BST50 (BaSrTi2O6) (space group No. 123), at 6 GPa / GGA-PBE / volume per atom: 12 Å^3/atom
NaBaTiBiO6 (space group No. 216), -1% uniaxial strain along [001] / PET-OMAD-S (machine-learned potential) / volume per atom: 13 Å^3/atom
luzonite Ga3AlAs4 (space group No. 215), -1.2% biaxial strain in the (001) plane / GFN1-xTB (tight binding) / volume per atom: 23 Å^3/atom
La2Pd4Ga3Al3 (space group No. 191), -1% biaxial strain in the (10-10) plane / GGA-PBE / volume per atom: 19 Å^3/atom
Pb2STe (space group No. 12) / PET-OMat-S (machine-learned potential) / volume per atom: 38 Å^3/atom
rutile germania (space group No. 136), started as Pnnm / SCAN / volume per atom: 9 Å^3/atom; vs experiment: volume = 9.26 Å³/atom (diffraction)
KCdSb (space group No. 129), -3% biaxial strain in the (001) plane / PET-MAD-S 1.6 (machine-learned potential) / volume per atom: 31 Å^3/atom
WMo3Se8 (space group P-6m2), -0.5% uniaxial strain along [1-100] / PBE+D3(BJ) / volume per atom: 20 Å^3/atom
cesium auride (CsAu) (space group No. 221) / PET-OMAD-S (machine-learned potential) / volume per atom: 36 Å^3/atom; vs experiment: volume = 38.71 Å³/atom (diffraction)
Fe2PBr (space group No. 166), at 3 GPa / GGA-PBEsol / volume per atom: 14 Å^3/atom
BiSb3S2Te4 (space group Cm), +1.6% uniaxial strain along [100] / PBE+D3(BJ) / volume per atom: 29 Å^3/atom
gallium arsenide (GaAs), -3% uniaxial strain along [111] / GGA-PBE / volume per atom: 23 Å^3/atom; vs experiment: unstrained GaAs (F-43m): volume = 22.59 Å³/atom (diffraction)
tungsten diarsenide (WAs2) (space group No. 180) / revTPSS / volume per atom: 16 Å^3/atom
HfZrTiN3 (space group No. 156), -0.8% biaxial strain in the (0001) plane / DFT-LDA / volume per atom: 11 Å^3/atom
In2GaN3 (space group Cm) / MACE-MPA-0 (machine-learned potential) / volume per atom: 15 Å^3/atom
Cd8S4Se3Te (space group No. 6), +1% uniaxial strain along [001] / MACE-MPA-0+D3(BJ) (machine-learned potential) / volume per atom: 28 Å^3/atom
Y2ScInN4 (space group R3m) / PET-MAD-S 1.6 (machine-learned potential) / volume per atom: 13 Å^3/atom
CrFeB8 (space group No. 12) / GGA-PBEsol / volume per atom: 7 Å^3/atom
LuSi2TaO8 (space group No. 82), +1.2% biaxial strain in the (001) plane / GGA-PBE / volume per atom: 10 Å^3/atom
HfWO5 (space group No. 107) / PET-OMAD-S (machine-learned potential) / volume per atom: 19 Å^3/atom
LiCr2InF8 (space group I422), -2.4% biaxial strain in the (001) plane / CHGNet 0.3.0 (machine-learned potential) / volume per atom: 12 Å^3/atom
ZnPdO2 (space group Pmna), +2% biaxial strain in the (010) plane / MACE-MPA-0 (machine-learned potential) / volume per atom: 13 Å^3/atom
Al2PAs (space group No. 216) / GFN1-xTB (tight binding) / volume per atom: 21 Å^3/atom
Ba7CaZr8O24 (space group Pm-3m) / MACE-MPA-0 (machine-learned potential) / volume per atom: 15 Å^3/atom
Sn2GeSeTe2 (space group No. 164) / PET-OMAD-S (machine-learned potential) / volume per atom: 28 Å^3/atom
Zn4CI4 (space group No. 139) / GGA-PBEsol / volume per atom: 22 Å^3/atom
MoAg (space group No. 65) / PW91 (remark: doubtful: it relaxed to a cell whose proportions differ from the given one's by over 8%) / volume per atom: 16 Å^3/atom
KLaO2 (space group No. 166), +3.6% biaxial strain in the (10-10) plane / DFT-LDA / volume per atom: 18 Å^3/atom; vs experiment: unstrained KLaO2 (R-3m): volume = 18.49 Å³/atom (diffraction)
K2AuMnCl6 (space group P-3m1) / MACE-MPA-0 (machine-learned potential) / volume per atom: 28 Å^3/atom
magnesium oxide (MgO) (space group No. 166) / GGA-PBE / volume per atom: 10 Å^3/atom; vs experiment: MgO (Fm-3m): volume = 9.34 Å³/atom (diffraction)
GaAlP2 (space group No. 160) / PET-OMAD-S+D3(BJ) (machine-learned potential) / volume per atom: 20 Å^3/atom
lanthanum titanium trioxide (LaTiO3) (space group No. 156) / GGA-PBEsol / volume per atom: 13 Å^3/atom; vs experiment: LaTiO3 (Pm-3m): volume = 12.05 Å³/atom (diffraction)